DFT results

As measured, BAs (F-43m) has a highest zone-centre phonon of 698 cm⁻¹ (zinc blende, single crystal, 294 K, Raman spectroscopy). When c-BAs is calculated with HSE06, the strongest Raman line above 50 cm⁻¹ in HSE06 is 719 cm⁻¹, the scattering efficiency of the strongest Raman line above 50 cm⁻¹ in HSE06 is 3727.5 10⁻⁹ per cm and steradian, the scattering efficiency of all the Raman lines above 50 cm⁻¹, longitudinal ones aside, in HSE06 is 3727.5 10⁻⁹ per cm and steradian, the share of the strongest Raman line in the spectrum's area, in HSE06 is 100 % and the highest vibration at Γ, without the longitudinal shift, in HSE06 is 719 cm⁻¹.
When SbSeI [Pnma, orthorhombic] is calculated with HSE06+D3 (remark: with a line 70% as strong at 218 cm⁻¹), the strongest Raman line above 50 cm⁻¹ in HSE06 is 55.1 cm⁻¹.